DFT results

| Formula | Symmetry | Case | Theory | Remark | Result | observed |
|---|---|---|---|---|---|---|
| Nb2S8SnTi | C2, No. 5 | Li_Sn, 1/4 substitution | rev-vdW-DF2 | - | density of states N(E) averaged over approximately E_F ± 0.4 eV 0.311 states/eV per atom | - |
| Pt8Sb | I4/mmm, No. 139 | V_Pt^× (next to 10 Pt and 2 Sb), supercell of 27 atoms | HSE06 | - | density of states N(E) averaged over approximately E_F ± 0.4 eV 0.672 states/eV per atom | - |
| PtSe2Te2Zr | P3m1, No. 156 | Zr_Pt^× (next to 3 Se and 3 Te), supercell of 36 atoms | OFR2 | - | density of states N(E) averaged over approximately E_F ± 0.4 eV 0.357 states/eV per atom | - |
| LaMgRhSi2 | I-4m2, No. 119 | Zn_Si, 1/10 substitution | r²SCAN | - | density of states N(E) averaged over approximately E_F ± 0.4 eV 0.548 states/eV per atom | - |
| La5As4Sb | Immm | - | TASK | - | density of states N(E) averaged over approximately E_F ± 0.4 eV 0.031 states/eV per atom | - |
| molybdenum iron boride (Mo2FeB2) | P4/mbm, No. 127 | - | HSE06 | - | density of states N(E) averaged over approximately E_F ± 0.4 eV 0.377 states/eV per atom; spin polarization near E_F 20.58 %; highest spin magnetic moment among all atomic sites 2.857 μ_B | - |
| GeS3Se3Y8 | R-3m, No. 166 | V_Se^×, supercell of 30 atoms | GGA-PBEsol | - | density of states N(E) averaged over approximately E_F ± 0.4 eV 0.446 states/eV per atom | - |
| ordered ScTe0.5Se0.5 | R3m, No. 160 | - | HSE06 | - | density of states N(E) averaged over approximately E_F ± 0.4 eV 0.308 states/eV per atom; G_VRH 47.94 GPa; VRH Young's modulus 120.1 GPa; C11 133.2 GPa; C12 42.21 GPa; C13 58.48 GPa | - |
| GaMg6Zn | Amm2, No. 38 | In_Ga, 1/8 substitution | HISS | - | density of states N(E) averaged over approximately E_F ± 0.4 eV 0.323 states/eV per atom | - |
| C3Mo2W | P-62m, No. 189 | - | r2SCAN+SOC | - | density of states N(E) averaged over approximately E_F ± 0.4 eV 0.196 states/eV per atom | - |
| Co2FeSi | Fm-3m, No. 225 | - | GGA-PBEsol | - | density of states N(E) averaged over approximately E_F ± 0.4 eV 1.129 states/eV per atom; spin polarization near E_F -67.13 %; highest spin magnetic moment among all atomic sites 2.704 μ_B | ordered moment = 2.6 μB (L2_1 full Heusler, for Fe, 300 K, XMCD at L2) |
| ordered In2.5Al0.5N2As | P3m1, No. 156 | Sn_In (site 1 of 5), 1/15 substitution | HSE06 | - | density of states N(E) averaged over approximately E_F ± 0.4 eV 0.105 states/eV per atom | - |
| Si2Y3 | P4/mbm, No. 127 | - | LDA | - | density of states N(E) averaged over approximately E_F ± 0.4 eV 0.828 states/eV per atom | - |
| Yb5Cu2Cd | I4/mcm | neutral Cd-on-Yb antisite (14-fold site), 32-atom cell | HSE03 | doubtful | density of states N(E) averaged over approximately E_F ± 0.4 eV 0.550 states/eV per atom | - |
| Ba3Cu2Pt7 | R-3m, No. 166 | - | vdW-DF2 | - | density of states N(E) averaged over approximately E_F ± 0.4 eV 0.423 states/eV per atom | - |
| AlB6N4P3 | R3m, No. 160 | Si_P (site 2 of 3), 16.7% Si doping | GGA-PBEsol | doubtful: the cell isn't fully relaxed | density of states N(E) averaged over approximately E_F ± 0.4 eV 0.073 states/eV per atom | - |
| BaIn6Pt4 | P-6m2, No. 187 | - | r2SCAN+SOC | - | density of states N(E) averaged over approximately E_F ± 0.4 eV 0.351 states/eV per atom | - |
| AlY4Zn3 | R-3m, No. 166 | Mg_Zn (site 2 of 2), 8.33% Mg doping | r2SCAN+SOC | - | density of states N(E) averaged over approximately E_F ± 0.4 eV 0.694 states/eV per atom | - |
| L21 AlCo2Mn | - | Cu_Co, 25% Cu doping | mBEEF | - | density of states N(E) averaged over approximately E_F ± 0.4 eV 0.340 states/eV per atom; spin polarization near E_F 38.53 %; total spin magnetic moment of the cell 9.958 μ_B; highest spin magnetic moment among all atomic sites 3.318 μ_B | - |
| Au8Sn | I4/mmm | - | WC | - | density of states N(E) averaged over approximately E_F ± 0.4 eV 0.307 states/eV per atom | - |
| Pt7Sn | Fm-3m, No. 225 | Ni_Pt (next to 12 Pt), 1/28 substitution | HSE12 | - | density of states N(E) averaged over approximately E_F ± 0.4 eV 0.465 states/eV per atom; spin polarization near E_F -30.11 %; highest spin magnetic moment among all atomic sites 1.533 μ_B | - |
| monoclinic tantalum(IV) telluride | C2/m, No. 12 | Sn_Te (site 1 of 3), 5.56% Sn doping | rVV10 | - | density of states N(E) averaged over approximately E_F ± 0.4 eV 0.518 states/eV per atom | - |
| PSc6Se2Te3 | C2/m, No. 12 | Te_Se^×, supercell of 36 atoms | r2SCAN+SOC | - | density of states N(E) averaged over approximately E_F ± 0.4 eV 0.449 states/eV per atom | - |
| Ag4Ga3MgSr2 | P-4m2, No. 115 | Mg_Ga^× (5-fold site), supercell of 30 atoms | GGA-PBEsol | - | density of states N(E) averaged over approximately E_F ± 0.4 eV 0.501 states/eV per atom | - |
| InMg2Rh4Ti | P4/mmm, No. 123 | - | r²SCAN | - | density of states N(E) averaged over approximately E_F ± 0.4 eV 0.265 states/eV per atom | - |
| Sn3Ge2 | C2 | In substituting for Sn (site 1 of 6), 1 in 18 | r²SCAN | - | density of states N(E) averaged over approximately E_F ± 0.4 eV 0.148 states/eV per atom | - |
| ordered W5Ge0.5Si2.5 | C2, No. 5 | Al_Si (next to 2 Ge and 8 W), 1/10 substitution | r²SCAN | - | density of states N(E) averaged over approximately E_F ± 0.4 eV 0.507 states/eV per atom | - |
| CuPt14Ta | P4/mmm, No. 123 | - | r²SCAN | - | density of states N(E) averaged over approximately E_F ± 0.4 eV 1.005 states/eV per atom | - |
| Al2N3Ti5 | R-3m, No. 166 | - | HSE12 | - | density of states N(E) averaged over approximately E_F ± 0.4 eV 0.324 states/eV per atom | - |
| Mo5NbW2 | I4/mmm, No. 139 | - | HSE06 | - | density of states N(E) averaged over approximately E_F ± 0.4 eV 0.387 states/eV per atom | - |
| C3NTi2V2 | R-3m, No. 166 | - | LDA | - | density of states N(E) averaged over approximately E_F ± 0.4 eV 0.446 states/eV per atom | - |
| Al16Ir7Ti6 | Fm-3m, No. 225 | Au_Ti, 1/6 substitution | GGA-PBEsol | - | density of states N(E) averaged over approximately E_F ± 0.4 eV 0.569 states/eV per atom | - |